{"formula": "ordered Mg0.5Hg0.5SnAs2", "sg": "I-4", "xc": "Boltzmann equation in r2SCAN+rVV10", "lattice thermal conductivity anisotropy ratio κ_max/κ_min at 300 K (BTE, r2SCAN)": 1.23, "lowest directional κ_L at 300 K (r2SCAN, phonon BTE) [W/(m·K)]": 2.09, "mean fractional phonon linewidth ⟨Γ/ω⟩ at T = 300 K from vdW-corrected r²SCAN [%]": 1.9, "isotropic average of the lattice thermal conductivity tensor at 300 K (Boltzmann transport, r2SCAN meta-GGA) [W/(m·K)]": 2.41}
{"formula": "Ho6IrO12", "sg": "R-3", "xc": "Boltzmann equation in r2SCAN", "remark": "without scattering by spins", "lattice thermal conductivity anisotropy ratio κ_max/κ_min at 300 K (BTE, r2SCAN)": 1.33, "lowest directional κ_L at 300 K (r2SCAN, phonon BTE) [W/(m·K)]": 4.25, "average lattice thermal conductivity at 300 K (r2SCAN) [W/(m·K)]": 4.72}
{"formula": "rock-salt CdO", "xc": "Boltzmann equation in r2SCAN", "remark": "without scattering by electrons", "lattice thermal conductivity anisotropy ratio κ_max/κ_min at 300 K (BTE, r2SCAN)": 1.00, "lowest directional κ_L at 300 K (r2SCAN, phonon BTE) [W/(m·K)]": 11.67, "average lattice thermal conductivity at 300 K (r2SCAN) [W/(m·K)]": 11.7}
{"formula": "TiSn7O16", "sg": "Immm", "xc": "Boltzmann equation in r2SCAN", "lattice thermal conductivity anisotropy ratio κ_max/κ_min at 300 K (BTE, r2SCAN)": 1.14, "lowest directional κ_L at 300 K (r2SCAN, phonon BTE) [W/(m·K)]": 21.74, "mean relative phonon linewidth at 300 K (BTE, r2SCAN) [%]": 1.01, "average lattice thermal conductivity at 300 K (r2SCAN) [W/(m·K)]": 23.47}
{"formula": "MgCdSn2P4", "sg": "I-4", "xc": "Boltzmann equation in r2SCAN+rVV10", "lattice thermal conductivity anisotropy ratio κ_max/κ_min at 300 K (BTE, r2SCAN)": 1.00, "lowest directional κ_L at 300 K (r2SCAN, phonon BTE) [W/(m·K)]": 14.57, "mean fractional phonon linewidth ⟨Γ/ω⟩ at T = 300 K from vdW-corrected r²SCAN [%]": 0.6, "isotropic average of the lattice thermal conductivity tensor at 300 K (Boltzmann transport, r2SCAN meta-GGA) [W/(m·K)]": 14.57}
{"formula": "AgIn2AsTe2", "sg": "I-4m2", "xc": "Boltzmann equation in r2SCAN+rVV10", "lattice thermal conductivity anisotropy ratio κ_max/κ_min at 300 K (BTE, r2SCAN)": 1.80, "lowest directional κ_L at 300 K (r2SCAN, phonon BTE) [W/(m·K)]": 1.28, "mean fractional phonon linewidth ⟨Γ/ω⟩ at T = 300 K from vdW-corrected r²SCAN [%]": 4.7, "isotropic average of the lattice thermal conductivity tensor at 300 K (Boltzmann transport, r2SCAN meta-GGA) [W/(m·K)]": 1.97}
{"formula": "BaHo2NiO5", "sg": "Immm", "case": "temperature: 300", "xc": "Boltzmann equation in r2SCAN", "lattice thermal conductivity anisotropy ratio κ_max/κ_min at 300 K (BTE, r2SCAN)": 1.50, "mean relative phonon linewidth at 300 K (r2SCAN) [%]": 4.2, "fractional contribution of intermode tunnelling to κ_ph at T = 300 K from the phonon Boltzmann equation in r2SCAN [%]": 12.00}
{"formula": "Mg3IrO6", "sg": "R-3", "xc": "Boltzmann equation in r2SCAN", "remark": "without scattering by spins", "lattice thermal conductivity anisotropy ratio κ_max/κ_min at 300 K (BTE, r2SCAN)": 1.09, "lowest directional κ_L at 300 K (r2SCAN, phonon BTE) [W/(m·K)]": 5.12, "isotropic average of the lattice thermal conductivity tensor at 300 K (Boltzmann transport, r2SCAN meta-GGA) [W/(m·K)]": 5.43}
{"formula": "Ru2TiGe", "sg": "P63/mmc", "xc": "Boltzmann equation in r2SCAN+rVV10", "remark": "without scattering by electrons; metallic, and in good metals electrons carry most of the heat; the lattice part leaves out scattering by electrons, so may be too high", "lattice thermal conductivity anisotropy ratio κ_max/κ_min at 300 K (BTE, r2SCAN)": 1.24, "lowest directional κ_L at 300 K (r2SCAN, phonon BTE) [W/(m·K)]": 2.83, "mean phonon thermal conductivity κ_ph at 300 K calculated using r2SCAN with van der Waals corrections [W/(m·K)]": 3.1, "experiment": "Ru2TiGe (Fm-3m): thermal conductivity = 11.2 W/(m K) (polycrystal, 300 K, less the electrons' part, PPMS thermal transport)"}
{"formula": "CrWO4", "sg": "P-421m", "xc": "Boltzmann equation in r2SCAN", "remark": "without scattering by spins", "lattice thermal conductivity anisotropy ratio κ_max/κ_min at 300 K (BTE, r2SCAN)": 1.38, "lowest directional κ_L at 300 K (r2SCAN, phonon BTE) [W/(m·K)]": 13.61, "average lattice thermal conductivity at 300 K (r2SCAN) [W/(m·K)]": 17.1}
{"formula": "Sc2IrO6", "sg": "P42/mnm", "xc": "Boltzmann equation in r2SCAN", "remark": "without scattering by spins", "lattice thermal conductivity anisotropy ratio κ_max/κ_min at 300 K (BTE, r2SCAN)": 1.06, "lowest directional κ_L at 300 K (r2SCAN, phonon BTE) [W/(m·K)]": 13.27, "isotropic average of the lattice thermal conductivity tensor at 300 K (Boltzmann transport, r2SCAN meta-GGA) [W/(m·K)]": 13.55}
{"formula": "CaPt3O6", "sg": "Immm", "xc": "Boltzmann equation in r2SCAN", "remark": "without scattering by electrons", "lattice thermal conductivity anisotropy ratio κ_max/κ_min at 300 K (BTE, r2SCAN)": 5.01, "lowest directional κ_L at 300 K (r2SCAN, phonon BTE) [W/(m·K)]": 7.51, "isotropic average of the lattice thermal conductivity tensor at 300 K (Boltzmann transport, r2SCAN meta-GGA) [W/(m·K)]": 18.81}